Relaxed structures from a DFT study of Nb on C's site in Si2CN4 (Aea2)

They can include metastable forms and reference structures, such as a clean host or a free molecule. Learned potentials proposed many of the starting structures, and made any amorphous part.

A periodic cell (C11N48NbSi24, net moment 1 μB), relaxed in HSE06 with forces of up to 0.21 eV/Å left:
84
Lattice="10.9346 0 0 5.4673 -6.963 -7.2743 5.4673 6.963 -7.2743" pbc="T T T"
C 16.365 0.022 -14.302
N 19.652 -0.994 -12.475
C 19.23 0.099 -12.063
N 13.826 -1.153 -11.857
C 13.689 0.039 -11.839
N 13.573 1.235 -11.754
N 18.878 1.193 -11.785
Si 13.123 -4.233 -9.694
Si 7.686 -4.083 -9.715
Si 15.853 -2.873 -9.678
Si 10.418 -2.789 -9.688
Si 16.963 2.732 -9.724
Si 11.445 2.873 -9.698
Si 8.696 4.185 -9.68
N 16.795 1.061 -9.578
Si 14.248 4.191 -9.63
N 10.725 -1.137 -9.463
C 16.446 -0.082 -9.499
C 10.931 0.047 -9.464
N 16.117 -1.228 -9.384
N 11.124 1.23 -9.423
N 11.626 -3.764 -8.93
N 17.111 -3.789 -8.942
N 14.363 -3.303 -8.925
N 8.906 -3.16 -8.93
N 7.509 3.171 -8.94
N 12.936 3.301 -8.942
N 15.68 3.522 -8.95
N 10.215 3.818 -8.939
Si 5.927 -4.187 -7.255
Si 11.44 -4.125 -7.256
Si 14.19 -2.833 -7.28
Si 7.73 2.744 -7.274
Si 13.118 2.806 -7.304
Si 15.977 3.897 -7.299
Si 10.383 4.167 -7.263
Si 8.69 -2.847 -7.249
C 13.57 -0.035 -7.154
N 13.434 1.155 -7.175
N 13.683 -1.228 -7.099
C 8.277 -0.039 -7.064
N 8.312 1.159 -7.125
N 5.614 5.465 -7.114
Nb 15.222 6.686 -7.138
N 11.06 -5.753 -7.001
N 16.158 -5.7 -7.02
N 8.256 -1.235 -6.96
N 10.76 5.795 -6.993
N 7.489 -3.852 -6.512
N 12.977 -3.813 -6.511
N 10.225 -3.155 -6.496
N 15.72 -3.061 -6.526
N 6.187 2.875 -6.51
N 11.629 3.217 -6.525
N 14.414 3.644 -6.538
N 8.875 3.792 -6.509
Si 14.277 4.182 -4.928
Si 7.664 -4.12 -4.814
Si 13.101 -4.075 -4.832
Si 4.923 -2.78 -4.845
Si 10.374 -2.74 -4.828
Si 6.008 2.765 -4.807
Si 11.494 2.897 -4.844
Si 8.709 4.168 -4.835
N 10.773 -1.109 -4.599
C 11.023 0.066 -4.603
N 11.294 1.236 -4.561
N 5.289 -1.174 -4.487
C 5.425 0.015 -4.465
N 5.543 1.204 -4.373
N 6.13 -3.767 -4.101
N 11.596 -3.738 -4.097
N 3.406 -3.165 -4.087
N 8.845 -3.048 -4.071
N 7.511 3.181 -4.08
N 12.979 3.421 -4.089
N 4.807 3.83 -4.107
N 10.228 3.784 -4.092
N 7.88 1.037 -2.368
N 2.629 1.239 -2.351
C 2.73 0.045 -2.275
N 2.844 -1.147 -2.183
C 8.462 0.121 -1.757
N 8.809 -1.125 -1.686

A periodic cell (C11N48NbSi24, charge -1), relaxed in HSE06 with forces of up to 0.29 eV/Å left:
84
Lattice="10.9346 0 0 5.4673 -6.963 -7.2743 5.4673 6.963 -7.2743" pbc="T T T"
C 16.431 -0.024 -14.298
N 13.183 1 -12.471
C 13.586 -0.095 -12.059
N 18.97 1.146 -11.853
N 13.928 -1.192 -11.768
N 19.231 -1.243 -11.777
C 19.116 -0.046 -11.849
Si 13.172 -4.19 -9.686
Si 10.422 -2.876 -9.704
Si 15.854 -2.741 -9.722
Si 11.424 2.8 -9.688
Si 16.959 2.879 -9.675
Si 14.179 4.066 -9.708
Si 8.721 4.328 -9.703
Si 7.637 -4.253 -9.618
N 15.996 -1.061 -9.571
N 10.769 -1.229 -9.462
C 10.926 -0.04 -9.475
C 16.359 0.078 -9.502
N 11.092 1.15 -9.443
N 16.697 1.224 -9.399
N 17.14 -3.523 -8.962
N 11.658 -3.816 -8.939
N 8.934 -3.286 -8.949
N 14.365 -3.188 -8.947
N 12.951 3.142 -8.932
N 7.508 3.314 -8.932
N 10.234 3.796 -8.938
N 15.685 3.771 -8.934
Si 11.482 -4.168 -7.263
Si 5.898 -3.95 -7.32
Si 8.747 -2.806 -7.311
Si 14.149 -2.773 -7.277
Si 7.681 2.839 -7.294
Si 13.159 2.825 -7.25
Si 10.418 4.13 -7.263
N 8.462 -1.145 -7.173
C 8.326 0.045 -7.166
Si 15.935 4.161 -7.239
Nb 6.666 -6.749 -7.138
N 16.262 -5.491 -7.113
N 13.551 -1.189 -7.137
C 13.571 0.009 -7.076
N 8.219 1.239 -7.126
N 11.1 -5.796 -7.002
N 13.571 1.205 -6.978
N 10.817 5.751 -6.972
N 5.664 5.659 -6.932
N 12.994 -3.81 -6.509
N 7.453 -3.624 -6.535
N 10.24 -3.217 -6.523
N 15.687 -2.902 -6.527
N 6.145 3.013 -6.531
N 11.628 3.147 -6.499
N 8.883 3.823 -6.509
N 14.368 3.809 -6.509
Si 7.588 -4.181 -4.937
Si 13.171 -4.165 -4.828
Si 10.372 -2.899 -4.842
Si 4.929 -2.781 -4.826
Si 11.493 2.741 -4.824
Si 6.008 2.761 -4.845
Si 8.763 4.083 -4.83
Si 14.197 4.099 -4.815
N 10.561 -1.235 -4.563
C 10.837 -0.066 -4.602
N 11.074 1.11 -4.606
C 5.53 -0.03 -4.474
N 5.454 -1.223 -4.443
N 5.648 1.163 -4.446
N 6.125 -3.842 -4.106
N 11.643 -3.783 -4.093
N 8.887 -3.424 -4.085
N 3.43 -3.174 -4.084
N 13.02 3.04 -4.07
N 7.526 3.16 -4.091
N 10.272 3.744 -4.099
N 4.801 3.753 -4.105
N 3.032 -0.967 -2.445
N 8.3 -1.253 -2.331
C 8.197 -0.058 -2.273
N 8.074 1.134 -2.199
N 2.15 1.129 -1.655
C 2.376 -0.202 -1.629

A periodic cell (C11N48NbSi24, charge -2, net moment 1 μB), relaxed in HSE06 with forces of up to 0.25 eV/Å left:
84
Lattice="10.9346 0 0 5.4673 -6.963 -7.2743 5.4673 6.963 -7.2743" pbc="T T T"
Nb 12.172 0.151 -14.358
C 16.451 -0.044 -14.322
N 13.189 1.049 -12.524
C 13.469 -0.198 -12.438
C 19.112 -0.065 -11.858
N 18.97 1.129 -11.852
N 19.223 -1.263 -11.794
N 13.974 -1.118 -11.746
Si 13.17 -4.185 -9.711
Si 10.416 -2.89 -9.714
Si 15.848 -2.754 -9.719
Si 11.42 2.79 -9.71
Si 16.956 2.859 -9.678
Si 14.173 4.052 -9.718
Si 8.718 4.323 -9.706
Si 7.628 -4.275 -9.607
N 10.782 -1.242 -9.502
N 16.028 -1.086 -9.478
C 10.931 -0.052 -9.507
C 16.382 0.056 -9.47
N 11.079 1.14 -9.458
N 16.736 1.201 -9.408
N 17.124 -3.561 -8.96
N 8.927 -3.287 -8.954
N 11.654 -3.829 -8.947
N 14.359 -3.202 -8.946
N 12.938 3.136 -8.937
N 7.5 3.315 -8.937
N 15.669 3.73 -8.939
N 10.227 3.774 -8.948
Si 11.479 -4.187 -7.271
Si 5.912 -3.946 -7.293
Si 8.757 -2.789 -7.314
Si 14.142 -2.789 -7.281
Si 13.137 2.803 -7.257
Si 7.681 2.864 -7.291
Si 10.411 4.116 -7.273
N 8.575 -1.108 -7.229
C 8.367 0.07 -7.186
Si 15.913 4.153 -7.249
N 13.496 -1.218 -7.143
C 13.532 -0.02 -7.095
N 8.2 1.255 -7.116
N 11.094 -5.813 -7.015
N 5.39 -5.474 -7.001
N 13.547 1.177 -7.007
N 5.58 5.662 -6.977
N 10.887 5.725 -7.02
N 12.993 -3.838 -6.515
N 7.447 -3.529 -6.521
N 10.246 -3.229 -6.528
N 15.679 -2.875 -6.537
N 6.14 3.02 -6.539
N 11.61 3.121 -6.501
N 8.884 3.838 -6.517
N 14.351 3.769 -6.511
Si 7.592 -4.212 -4.956
Si 6.022 2.772 -4.854
Si 13.17 -4.181 -4.832
Si 10.37 -2.911 -4.844
Si 4.926 -2.783 -4.836
Si 11.464 2.747 -4.816
Si 14.182 4.071 -4.82
Si 8.744 4.197 -4.835
N 10.597 -1.247 -4.576
C 10.836 -0.07 -4.6
N 11.041 1.114 -4.59
C 5.536 -0.026 -4.482
N 5.687 1.163 -4.462
N 5.426 -1.216 -4.442
N 6.125 -3.828 -4.114
N 11.642 -3.801 -4.097
N 8.883 -3.404 -4.094
N 3.424 -3.182 -4.09
N 13.002 3.025 -4.067
N 7.527 3.191 -4.103
N 4.785 3.728 -4.111
N 10.259 3.765 -4.103
N 3.037 -0.972 -2.449
N 8.314 -1.257 -2.312
C 8.202 -0.062 -2.282
N 8.07 1.132 -2.238
C 2.417 -0.209 -1.595
N 2.17 1.114 -1.639

A periodic cell (C11N48NbSi24, charge -3), relaxed in HSE06 with forces of up to 0.30 eV/Å left:
84
Lattice="10.9346 0 0 5.4673 -6.963 -7.2743 5.4673 6.963 -7.2743" pbc="T T T"
Nb 12.183 -0.005 -14.382
C 16.387 -0.044 -14.348
C 13.347 -0.009 -12.435
N 13.778 -1.119 -11.864
C 19.072 -0.085 -11.899
N 18.916 1.105 -11.893
N 13.54 1.163 -11.855
N 19.196 -1.282 -11.843
Si 13.122 -4.18 -9.721
Si 10.366 -2.879 -9.715
Si 15.816 -2.791 -9.714
Si 11.406 2.795 -9.721
Si 16.934 2.803 -9.701
Si 14.169 4.079 -9.702
Si 8.689 4.277 -9.73
Si 7.597 -4.316 -9.619
N 10.687 -1.224 -9.491
C 10.882 -0.039 -9.502
C 16.384 0.002 -9.469
N 16.773 1.136 -9.462
N 16.028 -1.137 -9.405
N 11.053 1.148 -9.445
N 11.612 -3.805 -8.952
N 17.067 -3.667 -8.958
N 8.88 -3.3 -8.956
N 7.475 3.272 -8.952
N 10.195 3.765 -8.96
N 14.323 -3.227 -8.949
N 12.91 3.17 -8.94
N 15.642 3.635 -8.941
Si 11.441 -4.184 -7.281
Si 5.909 -4.074 -7.271
Si 8.707 -2.847 -7.299
Si 14.137 -2.829 -7.286
Si 7.66 2.814 -7.303
Si 13.093 2.796 -7.271
Si 15.897 4.048 -7.258
Si 10.361 4.102 -7.285
N 8.461 -1.172 -7.159
C 8.32 0.016 -7.185
N 8.212 1.209 -7.178
N 11.063 -5.817 -7.055
N 13.555 -1.239 -7.113
C 13.514 -0.042 -7.106
N 13.449 1.154 -7.05
N 5.586 5.54 -7.011
N 10.798 5.728 -7.049
N 5.444 -5.601 -6.898
N 12.958 -3.85 -6.528
N 7.445 -3.656 -6.513
N 10.221 -3.225 -6.528
N 15.664 -2.984 -6.547
N 6.112 2.914 -6.536
N 11.581 3.142 -6.505
N 14.335 3.709 -6.511
N 8.849 3.791 -6.533
Si 7.634 -4.23 -4.878
Si 4.909 -2.826 -4.855
Si 8.654 4.268 -4.857
Si 13.131 -4.199 -4.85
Si 10.362 -2.868 -4.848
Si 5.992 2.743 -4.838
Si 11.405 2.795 -4.818
Si 14.153 4.047 -4.833
N 5.358 -1.22 -4.552
N 10.745 -1.223 -4.633
C 10.865 -0.03 -4.626
N 10.963 1.166 -4.589
C 5.47 -0.033 -4.494
N 5.615 1.154 -4.385
N 6.117 -3.799 -4.104
N 11.605 -3.82 -4.112
N 3.402 -3.224 -4.111
N 8.848 -3.187 -4.108
N 12.956 3.032 -4.072
N 7.5 3.154 -4.112
N 4.754 3.726 -4.114
N 10.207 3.817 -4.116
N 3.022 -1.016 -2.508
C 8.203 -0.045 -2.189
N 7.984 1.135 -2.2
N 8.41 -1.227 -2.146
N 2.197 1.069 -1.686
C 2.419 -0.254 -1.642

A periodic cell (C11N48NbSi24, charge -5), relaxed in HSE06:
84
Lattice="10.9346 0 0 5.4673 -6.963 -7.2743 5.4673 6.963 -7.2743" pbc="T T T"
C 16.404 -0.001 -14.274
N 13.416 1.167 -11.961
N 13.734 -1.208 -11.862
N 19.391 -1.168 -11.949
C 13.573 -0.02 -11.944
C 19.236 0.02 -11.942
N 19.075 1.208 -11.867
Si 13.2 -4.359 -9.673
Si 7.687 -4.141 -9.692
Si 10.463 -2.856 -9.689
Si 15.828 -2.761 -9.723
Si 16.98 2.762 -9.721
Si 11.411 2.855 -9.689
Si 14.185 4.141 -9.693
Si 8.676 4.359 -9.672
N 10.875 -1.2 -9.488
N 15.845 -1.058 -9.522
C 10.938 -0.001 -9.507
C 16.405 0.001 -9.534
N 16.964 1.061 -9.508
N 11.001 1.199 -9.483
N 17.187 -3.419 -8.957
N 15.62 3.422 -8.956
N 11.669 -3.819 -8.923
N 14.368 -3.244 -8.945
N 8.951 -3.139 -8.937
N 12.923 3.138 -8.938
N 7.505 3.248 -8.945
N 10.205 3.818 -8.923
N 5.519 -5.569 -7.331
Si 5.989 -4.015 -7.343
Si 8.786 -2.79 -7.262
Si 14.19 -2.846 -7.292
Si 7.684 2.847 -7.293
Si 13.089 2.791 -7.262
Si 15.885 4.016 -7.342
N 16.355 5.569 -7.328
Si 11.467 -4.138 -7.24
Si 10.408 4.135 -7.24
N 13.655 -1.242 -7.095
N 8.409 -1.143 -7.053
C 8.314 0.049 -7.088
C 13.561 -0.048 -7.088
N 13.468 1.144 -7.057
N 8.217 1.243 -7.102
N 11.055 -5.769 -6.947
N 10.818 5.767 -6.948
N 13.005 -3.823 -6.51
N 7.512 -3.682 -6.522
N 10.289 -3.121 -6.481
N 15.715 -3.019 -6.522
N 6.158 3.018 -6.521
N 11.586 3.119 -6.479
N 14.362 3.682 -6.519
N 8.869 3.823 -6.509
Si 7.651 -4.121 -4.872
Si 14.223 4.121 -4.869
Si 13.162 -4.126 -4.826
Si 4.922 -2.785 -4.834
Si 6.019 2.782 -4.832
Si 8.712 4.126 -4.825
Si 10.427 -2.676 -4.746
Si 11.446 2.673 -4.744
N 5.379 -1.193 -4.531
C 5.471 -0.002 -4.529
N 5.563 1.19 -4.522
N 10.763 -1.154 -4.305
N 11.109 1.151 -4.302
N 6.126 -3.789 -4.102
N 11.631 -3.833 -4.116
N 8.888 -3.243 -4.103
N 3.415 -3.128 -4.079
N 7.525 3.128 -4.079
N 12.985 3.242 -4.102
N 4.814 3.785 -4.102
N 10.243 3.831 -4.117
C 10.938 -0.003 -3.665
N 8.335 -1.25 -2.182
N 2.965 -1.012 -2.226
N 7.984 1.014 -2.227
N 2.602 1.251 -2.183
C 2.145 0.017 -2.055
C 8.799 -0.019 -2.054
Nb 10.939 -0.002 -1.278

A periodic cell (C11N48NbSi24, charge -4, net moment 1 μB), relaxed in HSE06 with forces of up to 0.19 eV/Å left:
84
Lattice="10.9346 0 0 5.4673 -6.963 -7.2743 5.4673 6.963 -7.2743" pbc="T T T"
C 16.409 -0.003 -14.282
N 13.762 -1.2 -11.866
N 19.367 -1.178 -11.925
C 13.593 -0.014 -11.935
C 19.211 0.011 -11.926
N 13.434 1.174 -11.939
N 19.041 1.197 -11.861
Si 13.2 -4.337 -9.673
Si 7.68 -4.159 -9.68
Si 10.456 -2.856 -9.69
Si 15.827 -2.764 -9.709
Si 11.422 2.849 -9.69
Si 16.982 2.772 -9.706
Si 14.191 4.157 -9.682
Si 8.681 4.333 -9.672
N 10.842 -1.2 -9.471
N 15.881 -1.073 -9.518
C 10.938 -0.003 -9.494
C 16.399 0.006 -9.525
N 16.916 1.085 -9.494
N 11.034 1.194 -9.471
N 15.646 3.489 -8.951
N 11.669 -3.814 -8.93
N 17.168 -3.468 -8.949
N 8.945 -3.166 -8.939
N 14.364 -3.231 -8.938
N 7.513 3.232 -8.936
N 12.935 3.156 -8.939
N 10.211 3.81 -8.929
Si 11.48 -4.152 -7.256
Si 5.986 -4.016 -7.317
Si 8.779 -2.805 -7.271
Si 14.191 -2.834 -7.284
Si 7.684 2.834 -7.283
Si 13.1 2.801 -7.268
Si 15.885 4.028 -7.314
Si 10.4 4.146 -7.255
N 5.521 -5.579 -7.241
N 16.331 5.596 -7.228
N 8.441 -1.154 -7.06
N 13.669 -1.228 -7.083
C 8.313 0.035 -7.081
C 13.559 -0.037 -7.079
N 8.191 1.226 -7.072
N 11.076 -5.775 -6.957
N 13.439 1.153 -7.043
N 10.807 5.769 -6.955
N 13.002 -3.815 -6.507
N 7.511 -3.684 -6.514
N 10.284 -3.156 -6.493
N 15.717 -3.014 -6.517
N 6.161 3.033 -6.516
N 11.593 3.147 -6.491
N 14.362 3.688 -6.511
N 8.877 3.811 -6.507
Si 7.652 -4.126 -4.865
Si 14.223 4.123 -4.859
Si 13.168 -4.133 -4.826
Si 4.923 -2.781 -4.827
Si 10.414 -2.758 -4.787
Si 6.021 2.783 -4.828
Si 11.461 2.752 -4.783
Si 8.711 4.133 -4.827
N 5.363 -1.19 -4.507
N 10.76 -1.17 -4.462
C 5.471 -0.001 -4.522
N 5.578 1.189 -4.528
N 11.103 1.177 -4.415
N 6.134 -3.784 -4.099
N 11.638 -3.811 -4.104
N 8.895 -3.24 -4.093
N 3.418 -3.141 -4.075
N 7.528 3.138 -4.077
N 12.983 3.229 -4.094
N 4.81 3.782 -4.099
N 10.242 3.815 -4.106
C 10.935 -0.005 -4.014
N 8.385 -1.222 -2.201
N 2.946 -1.034 -2.231
N 8.012 1.036 -2.234
N 2.53 1.22 -2.177
C 2.113 -0.028 -2.036
C 8.823 0.012 -2.036
Nb 10.941 -0.002 -1.168

A periodic cell (C11N48NbSi24, charge +1), relaxed in DD-RSH-CAM:
84
Lattice="10.9346 0 0 5.4673 -6.963 -7.2743 5.4673 6.963 -7.2743" pbc="T T T"
C 16.389 0.019 -14.336
N 19.677 -0.993 -12.463
C 19.235 0.102 -12.079
N 13.857 -1.143 -11.887
C 13.694 0.038 -11.862
N 18.88 1.193 -11.853
N 13.542 1.222 -11.782
Si 7.68 -4.102 -9.699
Si 13.117 -4.097 -9.682
Si 10.398 -2.784 -9.681
Si 15.871 -2.843 -9.674
Si 16.977 2.745 -9.709
Si 11.45 2.86 -9.681
Si 8.709 4.178 -9.665
N 16.782 1.085 -9.571
Si 14.257 4.136 -9.624
N 10.678 -1.127 -9.498
C 16.453 -0.057 -9.512
C 10.924 0.042 -9.483
N 16.141 -1.201 -9.424
N 11.158 1.21 -9.437
N 17.11 -3.768 -8.928
N 11.631 -3.723 -8.91
N 14.378 -3.262 -8.902
N 8.911 -3.198 -8.913
N 7.509 3.186 -8.915
N 12.942 3.302 -8.916
N 15.695 3.547 -8.923
N 10.22 3.795 -8.919
Si 5.921 -4.184 -7.256
Si 14.197 -2.803 -7.251
Si 7.738 2.733 -7.26
Si 13.118 2.812 -7.277
Si 15.977 3.863 -7.266
Si 10.387 4.166 -7.254
Si 11.444 -4.12 -7.241
Si 8.687 -2.864 -7.241
N 11.144 -5.772 -7.061
N 16.13 -5.725 -7.106
N 13.755 -1.187 -7.083
C 8.273 -0.055 -7.072
C 13.603 -0.007 -7.127
N 8.261 1.136 -7.12
N 13.438 1.172 -7.139
N 5.609 5.454 -7.114
Nb 15.268 6.644 -7.103
N 8.298 -1.243 -6.982
N 10.74 5.806 -7.022
N 7.47 -3.847 -6.497
N 12.968 -3.767 -6.495
N 10.209 -3.197 -6.474
N 15.708 -3.105 -6.497
N 6.2 2.891 -6.481
N 11.642 3.244 -6.505
N 14.413 3.675 -6.529
N 8.891 3.767 -6.493
Si 14.271 4.171 -4.902
Si 7.66 -4.126 -4.807
Si 13.108 -4.058 -4.823
Si 4.928 -2.789 -4.826
Si 10.383 -2.747 -4.823
Si 6.021 2.757 -4.784
Si 11.489 2.888 -4.836
Si 8.729 4.179 -4.835
N 10.743 -1.106 -4.624
C 11 0.062 -4.63
N 11.258 1.226 -4.591
N 5.265 -1.164 -4.53
C 5.463 0.004 -4.474
N 5.665 1.175 -4.348
N 6.146 -3.749 -4.074
N 11.612 -3.719 -4.074
N 3.423 -3.186 -4.065
N 7.514 3.22 -4.062
N 12.978 3.393 -4.077
N 4.797 3.795 -4.091
N 10.229 3.776 -4.074
N 8.862 -3.075 -4.047
C 2.721 0.032 -2.273
N 7.945 1.133 -2.26
N 2.567 1.213 -2.329
N 2.884 -1.149 -2.197
C 8.318 0.036 -2.097
N 8.785 -1.071 -1.755

A periodic cell (C11N48NbSi24, net moment 1 μB), relaxed in DD-RSH-CAM:
84
Lattice="10.9346 0 0 5.4673 -6.963 -7.2743 5.4673 6.963 -7.2743" pbc="T T T"
C 16.379 0.019 -14.329
N 19.637 -1.007 -12.478
C 19.218 0.09 -12.091
N 13.854 -1.146 -11.879
C 13.685 0.035 -11.869
N 13.533 1.22 -11.802
N 18.876 1.185 -11.849
Si 13.134 -4.208 -9.678
Si 7.681 -4.093 -9.699
Si 15.858 -2.855 -9.672
Si 10.417 -2.796 -9.683
Si 16.964 2.744 -9.711
Si 11.448 2.862 -9.687
Si 8.703 4.177 -9.671
N 16.792 1.074 -9.584
Si 14.245 4.183 -9.616
N 10.699 -1.136 -9.489
C 16.449 -0.064 -9.521
C 10.925 0.037 -9.49
N 11.136 1.21 -9.458
N 16.123 -1.205 -9.43
N 17.117 -3.754 -8.927
N 11.636 -3.747 -8.915
N 14.373 -3.281 -8.91
N 8.918 -3.191 -8.917
N 7.502 3.189 -8.922
N 12.935 3.292 -8.924
N 15.679 3.527 -8.933
N 10.212 3.792 -8.921
Si 14.195 -2.818 -7.266
Si 7.725 2.75 -7.262
Si 13.111 2.802 -7.287
Si 15.963 3.89 -7.282
Si 10.384 4.166 -7.254
Si 5.926 -4.171 -7.249
Si 11.446 -4.126 -7.248
Si 8.699 -2.852 -7.244
N 13.391 1.15 -7.164
N 13.729 -1.205 -7.099
C 8.281 -0.037 -7.084
C 13.57 -0.027 -7.147
N 8.258 1.153 -7.132
N 5.564 5.463 -7.108
Nb 15.229 6.711 -7.147
N 11.112 -5.769 -7.03
N 16.182 -5.695 -7.043
N 8.32 -1.226 -7
N 10.735 5.805 -7.027
N 7.477 -3.816 -6.497
N 12.97 -3.78 -6.498
N 10.218 -3.188 -6.478
N 15.71 -3.075 -6.504
N 6.194 2.907 -6.492
N 11.636 3.239 -6.506
N 14.411 3.623 -6.522
N 8.886 3.773 -6.492
Si 14.271 4.163 -4.917
Si 7.662 -4.118 -4.81
Si 13.108 -4.072 -4.827
Si 4.925 -2.781 -4.831
Si 10.379 -2.752 -4.82
Si 6.017 2.765 -4.797
Si 11.488 2.886 -4.835
Si 8.714 4.167 -4.825
N 10.75 -1.11 -4.625
C 11.001 0.058 -4.628
N 11.266 1.222 -4.593
N 5.26 -1.165 -4.507
C 5.436 0.011 -4.484
N 5.594 1.188 -4.403
N 6.142 -3.746 -4.08
N 11.613 -3.726 -4.079
N 3.419 -3.188 -4.069
N 8.862 -3.08 -4.05
N 7.509 3.2 -4.06
N 12.977 3.392 -4.078
N 4.796 3.802 -4.093
N 10.226 3.771 -4.077
C 2.721 0.036 -2.275
N 7.903 1.064 -2.339
N 2.57 1.218 -2.327
N 2.881 -1.146 -2.207
C 8.46 0.128 -1.762
N 8.796 -1.116 -1.692

A periodic cell (C11N48NbSi24, charge -1), relaxed in DD-RSH-CAM:
84
Lattice="10.9346 0 0 5.4673 -6.963 -7.2743 5.4673 6.963 -7.2743" pbc="T T T"
C 16.423 -0.023 -14.326
N 13.194 1.012 -12.469
C 13.596 -0.086 -12.087
C 19.121 -0.043 -11.879
N 18.944 1.138 -11.88
N 13.928 -1.186 -11.837
N 19.271 -1.229 -11.819
Si 13.167 -4.183 -9.675
Si 10.418 -2.869 -9.691
Si 15.852 -2.753 -9.711
Si 11.429 2.805 -9.683
Si 16.953 2.858 -9.67
Si 14.184 4.077 -9.696
Si 8.71 4.299 -9.685
Si 7.632 -4.245 -9.601
N 15.999 -1.074 -9.584
N 10.751 -1.213 -9.485
C 10.937 -0.036 -9.498
C 16.355 0.061 -9.524
N 11.137 1.142 -9.476
N 16.69 1.2 -9.437
N 11.661 -3.793 -8.922
N 17.135 -3.522 -8.941
N 8.935 -3.284 -8.931
N 14.37 -3.201 -8.929
N 12.941 3.179 -8.918
N 7.496 3.287 -8.916
N 15.677 3.735 -8.921
N 10.222 3.768 -8.922
Si 11.484 -4.169 -7.254
Si 5.908 -3.936 -7.299
Si 8.755 -2.805 -7.295
Si 14.152 -2.773 -7.265
Si 7.672 2.822 -7.279
Si 10.412 4.128 -7.256
Nb 6.654 -6.766 -7.16
N 8.498 -1.145 -7.167
C 8.318 0.031 -7.159
Si 13.152 2.833 -7.245
Si 15.937 4.152 -7.236
N 5.373 -5.478 -7.094
N 13.604 -1.176 -7.144
C 13.57 0.013 -7.096
N 8.163 1.211 -7.121
N 11.13 -5.807 -7.032
N 13.518 1.201 -7.018
N 5.646 5.661 -6.97
N 10.771 5.764 -7.008
N 12.983 -3.786 -6.493
N 7.456 -3.604 -6.52
N 10.235 -3.24 -6.506
N 15.678 -2.924 -6.506
N 6.152 3.034 -6.509
N 11.636 3.179 -6.481
N 8.891 3.781 -6.499
N 14.382 3.776 -6.495
Si 7.591 -4.164 -4.927
Si 13.161 -4.167 -4.819
Si 10.378 -2.889 -4.834
Si 4.917 -2.779 -4.813
Si 6.008 2.766 -4.832
Si 11.492 2.752 -4.816
Si 8.757 4.077 -4.829
Si 14.2 4.098 -4.812
N 10.592 -1.223 -4.595
C 10.862 -0.059 -4.627
N 11.103 1.109 -4.632
N 5.392 -1.203 -4.461
C 5.515 -0.022 -4.49
N 5.674 1.158 -4.473
N 6.135 -3.811 -4.092
N 11.641 -3.775 -4.079
N 8.888 -3.396 -4.078
N 3.429 -3.196 -4.065
N 7.515 3.182 -4.072
N 4.79 3.735 -4.083
N 10.253 3.726 -4.083
N 13.006 3.072 -4.049
N 3.023 -1.001 -2.405
N 8.358 -1.231 -2.315
C 8.21 -0.047 -2.272
N 8.046 1.135 -2.217
N 2.152 1.122 -1.666
C 2.383 -0.205 -1.624

A periodic cell (C11N48NbSi24, charge -2, net moment 1 μB), relaxed in DD-RSH-CAM with forces of up to 0.16 eV/Å left:
84
Lattice="10.9346 0 0 5.4673 -6.963 -7.2743 5.4673 6.963 -7.2743" pbc="T T T"
Nb 12.163 0.15 -14.374
C 16.438 -0.036 -14.345
N 13.197 1.05 -12.521
C 13.472 -0.191 -12.447
C 19.116 -0.058 -11.887
N 18.942 1.124 -11.882
N 19.262 -1.245 -11.833
N 13.965 -1.132 -11.795
Si 13.166 -4.179 -9.699
Si 10.413 -2.878 -9.7
Si 15.849 -2.765 -9.71
Si 11.427 2.798 -9.702
Si 16.949 2.844 -9.674
Si 14.181 4.066 -9.708
Si 8.708 4.291 -9.69
Si 7.626 -4.268 -9.593
N 10.756 -1.223 -9.511
N 16.033 -1.096 -9.507
C 10.94 -0.044 -9.52
C 16.371 0.043 -9.501
N 11.124 1.136 -9.485
N 16.71 1.185 -9.449
N 11.658 -3.803 -8.931
N 17.124 -3.556 -8.941
N 8.93 -3.287 -8.935
N 14.365 -3.215 -8.931
N 12.933 3.173 -8.925
N 7.492 3.281 -8.923
N 15.667 3.707 -8.927
N 10.219 3.753 -8.931
Si 11.481 -4.18 -7.262
Si 5.92 -3.947 -7.28
Si 8.759 -2.794 -7.299
Si 14.15 -2.787 -7.272
Si 7.673 2.839 -7.279
Si 13.141 2.819 -7.253
Si 10.406 4.117 -7.265
N 8.578 -1.117 -7.208
C 8.347 0.049 -7.175
Si 15.924 4.151 -7.246
N 13.569 -1.197 -7.149
C 13.545 -0.007 -7.112
N 8.146 1.22 -7.114
N 11.127 -5.818 -7.043
N 5.42 -5.473 -7.003
N 13.501 1.181 -7.041
N 5.587 5.664 -7.008
N 10.824 5.746 -7.049
N 12.982 -3.805 -6.499
N 7.452 -3.538 -6.511
N 10.239 -3.246 -6.511
N 15.673 -2.911 -6.516
N 6.147 3.038 -6.517
N 11.628 3.162 -6.487
N 14.371 3.749 -6.497
N 8.891 3.792 -6.507
Si 7.596 -4.208 -4.946
Si 13.161 -4.178 -4.824
Si 10.374 -2.898 -4.836
Si 4.917 -2.784 -4.822
Si 6.018 2.773 -4.84
Si 11.468 2.759 -4.813
Si 14.189 4.075 -4.816
Si 8.739 4.18 -4.834
N 10.615 -1.231 -4.607
C 10.86 -0.062 -4.628
N 11.077 1.112 -4.626
N 5.367 -1.198 -4.463
C 5.515 -0.021 -4.499
N 5.697 1.157 -4.488
N 6.136 -3.802 -4.1
N 11.641 -3.787 -4.084
N 8.886 -3.385 -4.086
N 3.426 -3.205 -4.073
N 7.516 3.199 -4.086
N 4.78 3.717 -4.089
N 10.246 3.744 -4.087
N 12.993 3.059 -4.048
N 3.025 -1.013 -2.408
N 8.363 -1.235 -2.306
C 8.209 -0.052 -2.282
N 8.038 1.13 -2.246
N 2.18 1.108 -1.658
C 2.414 -0.213 -1.598
